Computed values

| Crystal | Symmetry | Case | Method | Result | expt. |
|---|---|---|---|---|---|
| In2Si2O7 | C2/m | - | MS1 | cell volume per atom 12.1 Å^3/atom | volume 11.89 Å³/atom (300 K, diffraction) |
| palmierite-type Ba₃Nb₂O₈ | - | under biaxial strain of +1% in the (0001) plane, other dimensions fixed | GGA-PBEsol | electron effective mass m* 0.43 m_0 | - |
| WCo₃CuAl₃ | P4mm | - | MACE-MPA-0 (machine-learned potential) | second-order elastic constant C44 117.9 GPa; isotropic Poisson ratio (VRH) 0.389 | - |
| Hf₂FeNi₉ | P4/mmm | - | r²SCAN | electronic density of states near the Fermi level (within about 0.4 eV) 0.348 states/eV per atom; spin polarization around the Fermi energy -48.58 %; largest single-site spin moment (m_max) 3.352 μB | - |